Simulation summary

* BaMn2PAs (space group I4mm): M06-SX maximum local spin moment 3.859 μ_B
* MgMnTeO6 (space group P312): DFT-PBEsol (remark: not the ground state) maximum local spin moment 2.464 μ_B
* In2MnZnF6 (space group No. 225): DSH maximum local spin moment 4.543 μ_B
* γ-Ni2SiO4, +3% (111) biaxial strain: DFT-HSE06 maximum local spin moment 1.749 μ_B, strain energy per atom 19.73 meV atom⁻¹, mean in-plane normal stress in the tension-positive convention 10.98 GPa [measured: unstrained Ni2SiO4 (Pnma): ordered moment 2.03 μB (for Ni, 2 K, neutron powder diffraction)]
* TbAgTe2 (space group P-421m): DFT-HSE06 maximum local spin moment 6.030 μ_B
* In2MnCdF6 (space group Fm-3m), on the lattice of In2MnZnF6: DFT-r2SCAN maximum local spin moment 4.303 μ_B
* Cd2MnI6 (space group No. 162), lattice parameters set to Ca2MnI6 values: HLE17 maximum local spin moment 4.570 μ_B
* SrRuIrO6 (space group No. 149): DFT-HSE06 (remark: doubtful) maximum local spin moment 1.948 μ_B
* Cu3As2O8 (space group No. 2): r2SCAN+rVV10 (remark: not the ground state) maximum local spin moment 0.726 μ_B
* Ca2VO3 (space group No. 71), under uniaxial strain of +1.6% in the [010] direction, other dimensions fixed: vdW-DF-cx maximum local spin moment 2.504 μ_B
* hexagonal Gd2O3 (space group P-3m1), -1.2% biaxial strain in the (10-10) plane: DFT-PBEsol maximum local spin moment 6.838 μ_B, strain energy per atom 1.769 meV atom⁻¹, mean in-plane normal stress in the tension-positive convention -1.700 GPa
* MnTiF6 (space group No. 225): DD-RSH-CAM maximum local spin moment 4.568 μ_B
* CaMgVI6 (space group No. 149): DFT (LDA) maximum local spin moment 2.629 μ_B
* PbRuTeO6 (space group No. 149), -2% (0001) biaxial strain: DFT-PBEsol maximum local spin moment 1.169 μ_B, strain energy per atom 9.459 meV atom⁻¹, mean in-plane normal stress in the tension-positive convention -5.358 GPa
* Fe2Zn2OSe3 (space group No. 21), lattice parameters set to Fe2Zn2OTe3 values: HISS (remark: doubtful: it relaxed to a cell whose proportions differ from the given one's by over 8%) maximum local spin moment 3.718 μ_B
* TaMnCrS6 (space group No. 8): DFT-HSE06 maximum local spin moment 3.433 μ_B
* Cd2MnS3 (space group No. 186): PBEsol+SOC (remark: not the ground state) maximum local spin moment 4.320 μ_B, highest atom-resolved orbital moment m_L in absolute value 0.002 μ_B
* LiRuF6 (space group No. 149), (11-20) biaxial strain, ε_∥ = +3%, ε_⊥ = 0: DFT-HSE06 maximum local spin moment 1.895 μ_B, strain energy per atom 4.256 meV atom⁻¹, mean in-plane normal stress in the tension-positive convention 1.649 GPa
* Ti2Cu3Ga (space group No. 166), lattice parameters set to Sc2Cu3Ga values: DFT-r2SCAN (remark: doubtful) maximum local spin moment 1.297 μ_B
* Sr2MnO3 (space group No. 71), under uniaxial strain of +1% in the [010] direction, other dimensions fixed: DFT-HSE06 (remark: doubtful: the k-mesh, or the interpolation on it, may be too coarse) maximum local spin moment 3.471 μ_B
* BaSrNi2O6 (space group No. 225): DFT-PBEsol maximum local spin moment 0.486 μ_B
* K2CrOCl5 (space group No. 8): SCAN maximum local spin moment 1.270 μ_B
* MnCN2 (space group P-6m2): DFT (LDA) maximum local spin moment 4.593 μ_B
* Fr2MnI2Cl4 (space group No. 139), -1% (001) biaxial strain: optB88-vdW+U maximum local spin moment 3.792 μ_B
* Li3CeBi2 (space group No. 164): DFT-HSE06 maximum local spin moment 0.994 μ_B
* Cu2NiSiO4 (space group No. 10), under uniaxial strain of +1.6% in the [001] direction, other dimensions fixed: DFT-r2SCAN maximum local spin moment 1.638 μ_B, strain energy per atom 3.921 meV atom⁻¹, tension-positive uniaxial stress 7.708 GPa
* Cs2KMoBrF5 (space group I4mm): DFT-HSE06 (remark: doubtful: two programs disagree under PBEsol) maximum local spin moment 1.982 μ_B
* FeAlF5 (space group No. 71): DFT-HSE06 maximum local spin moment 3.571 μ_B
* RbCrF6 (space group No. 148): r2SCAN+SOC maximum local spin moment 1.018 μ_B, highest atom-resolved orbital moment m_L in absolute value 0.004 μ_B
* Ba2IrZnO6 (space group No. 225), +2% (001) biaxial strain: SCAN+rVV10 (remark: not the ground state) maximum local spin moment 1.507 μ_B
* LaCrO4 (space group No. 88): DFT-HSE06 maximum local spin moment 0.838 μ_B
* CuF3 (space group No. 12), (001) biaxial strain, ε_∥ = -2.4%, ε_⊥ = 0: HSE06+D3(BJ) maximum local spin moment 1.286 μ_B, strain energy per atom 7.673 meV atom⁻¹, mean in-plane normal stress in the tension-positive convention -4.314 GPa